First-principles data

crystal  space group  case  theory  remark  result  experiment
K3NbO2SeS  Cm  -  DFT-LDA  doubtful: it includes the strain energy of another functional's geometry  formation enthalpy -1.84 eV per atom  -
(11-20) In2LaYZn2 surface  P-3m1, No. 164  4.6 Å film  HSE  -  theoretical band-gap energy 0.00 eV  -
(11-20) AuIn2NiPd surface  P3m1, No. 156  4.3 Å film  MACE-MPA-0 (machine-learned potential)  -  surface energy per unit area 0.79 J/m2  -
(10-10) AlBaCu2 surface  P63/mmc, No. 194  7.4 Å film  HSEsol  -  theoretical band-gap energy 0.00 eV  -
MoReS3Te  Pm, No. 6  P(S) center (site 1 of 3), 16.7% P  optB88-vdW  -  density of electronic states g(E) within roughly 0.4 eV on either side of the Fermi level 0.467 states/eV per atom  -
Tl2PtCl6  Fm-3m  -  r²SCAN  -  a-axis lattice constant 9.845 Å  a = 9.78 Å (K2PtCl6 type (J1_1))
Hf4Se  -  (100) film, about 8 Å thick, with Zr for the outermost Hf  GGA-PBEsol  -  E_vac − EF 3.27 eV  -
Au6GaZn8  R-3, No. 148  -  r²SCAN  -  volume per atom 17.2 Å^3/atom  -
Ca2BN2F  Pnma  (001) surface, 14.9 Å film  GGA-PBEsol  -  EA 2.17 eV  -
CrS3Sc  R-3, No. 148  Lu(Sc) center, 1 in 6  r²SCAN  -  a-axis lattice constant 6.270 Å; unit cell dimension c 16.99 Å; average of the 6 shortest interatomic distances from the doping site 2.648 Å; relative change in volume per atom 1.099 %  -
BeCdSe2  Pmn21  -  PET-MAD-S 1.6 (machine-learned potential)  -  frequency of the lowest Γ-point optical mode (negative values denote imaginary frequencies) 44.48 cm-1  -
hexagonal GePd2  -  -  GGA-PBEsol  -  elastic constant C33 168.1 GPa; elastic constant C44 88.63 GPa; ν_VRH 0.399; polycrystalline P-wave velocity 4.585 km s⁻¹; shear sound speed (polycrystalline) 1.880 km s⁻¹; ΘD (elastic) 258.6 K  -
CrNa2O4Sc  P2/m, No. 10  -  PBEsol+DMFT  -  maximum PM-phase persistent d-shell moment 2.931 Bohr magnetons; maximum short-time (τ = 0) d-shell moment 3.070 Bohr magnetons  -
Al3IrTa2  P63/mmc, No. 194  -  HSE  doubtful: it includes the strain energy of another functional's geometry  formation enthalpy -0.69 eV per atom  -
ZrIn2  -  (001) film, about 14 Å thick  TM  -  density of electronic states g(E) within roughly 0.2 eV on either side of the Fermi level 0.396 states/eV per atom  -
Ti3W3Al2  R32  (10-10) surface, 10.2 Å film  BEEF-vdW  -  density of electronic states g(E) within roughly 0.2 eV on either side of the Fermi level 1.027 states/eV per atom  -
VPd3  P63/mmc  (0001) surface, 8.8 Å film  DFT-LDA  -  net magnetization 0.22 μB per atom  -
Hg3ZnSe2Te2  R3m  (11-20) surface, 11.0 Å film  AM05  -  theoretical band-gap energy 0.78 eV  -
(100) Mo3NbTaW surface  P21/m, No. 11  13.5 Å film  HSE  -  E_vac − EF 4.57 eV  -
CdIn3Mg2Sc6  C2/m, No. 12  -  GGA-PBEsol  -  K0 67 GPa  -
Cu2SiS3  Cmc21  (100) surface, 10.8 Å film  HSE  -  theoretical Eg^dir 3.072 eV  bulk Cu2SiS3 (Cc): band gap = 2.56 eV (powder)
BrF2GeTl  P21/m, No. 11  sheet, 1 layer  r2SCAN+rVV10  doubtful: the cell may not be fully relaxed  theoretical band-gap energy 3.19 eV  -
(100) ordered In0.8Al0.2As surface  I-4, No. 82  14.2 Å film  GGA-PBEsol  -  EA 3.96 eV  -
SeTeW  -  Ga(W) center in a sheet, 25% Ga  r²SCAN  doubtful  E_vac − EF 5.35 eV  -
K2P3  Fmmm  neutral P vacancy (4-fold site), 30-atom cell, P-rich  HSE  -  formation energy E_f 1.12 eV  -
BiMg2N  R-3m, No. 166  -  PET-MAD-S 1.6 (machine-learned potential)  -  VRH shear modulus G 20.84 GPa; E_Hill 56.62 GPa; elastic constant C11 182.7 GPa; elastic constant C12 63.14 GPa; elastic constant C13 10.63 GPa; elastic constant C33 106.5 GPa  -
AuMoZr2  P4/mmm, No. 123  neutral V(Mo) center, 32-atom cell, from the pure elements  r2SCAN+SOC  -  formation energy E_f 1.44 eV  -
SrTe2  Pnma  Se substituting for Te (8-fold site), 6.25% Se  GW (G0W0 from r2SCAN)  -  theoretical max. energy gap near EF 1.056 eV; theoretical highest occupied to lowest unoccupied eigenvalue gap 1.056 eV  -
(110) cubic F6GeK2 surface  -  5.8 Å film  GGA-PBEsol  -  EA 2.20 eV  -
(101) As2CaCo2 surface  I4/mmm, No. 139  3.7 Å film  GGA-PBEsol  -  average nearest-neighbor distance 2.338 Å; height difference between the highest and lowest nuclei in the film 3.178 Å; minimum distance between any two atoms 2.185 Å  -
Ti2TaC2N  P-3m1  (10-10) surface, 8.0 Å film  WC  -  theoretical band-gap energy 0.00 eV  -
Pd5BiSe  P4/mmm  neutral Pd-on-Bi antisite, 28-atom cell, from the pure elements  DFT-LDA  doubtful: it includes the strain energy of another functional's geometry  formation energy E_f 1.47 eV  -